{"compound": "IrNi4Si10", "space_group": "Immm, #71", "method": "DFT-PBEsol", "density of states N(E) averaged over approximately EF ± 0.4 eV [states/eV per atom]": 0.234}
{"compound": "CaCr4S8", "space_group": "R-3m", "system": "spins ferromagnetic", "method": "DFT-PBE", "remark": "doubtful", "density of states N(E) averaged over approximately EF ± 0.4 eV [states/eV per atom]": 0.530, "spin polarization near the Fermi level [%]": 95.34}
{"compound": "β-HgS", "space_group": "F-43m, #216", "system": "constrained to the CdS lattice", "experimental value": "HgS (F-43m): highest zone-centre phonon 177 cm⁻¹ (film, optical spectra)", "method": "PBEsol+U", "remark": "without LO-TO splitting", "highest Γ-point phonon frequency [1/cm]": 178}
{"compound": "HfTiS2Se2", "system": "2D sheet, uniaxial ε = +1% along the shortest lattice translation", "method": "DFT-PBE", "remark": "doubtful", "ionization energy [eV]": 5.69}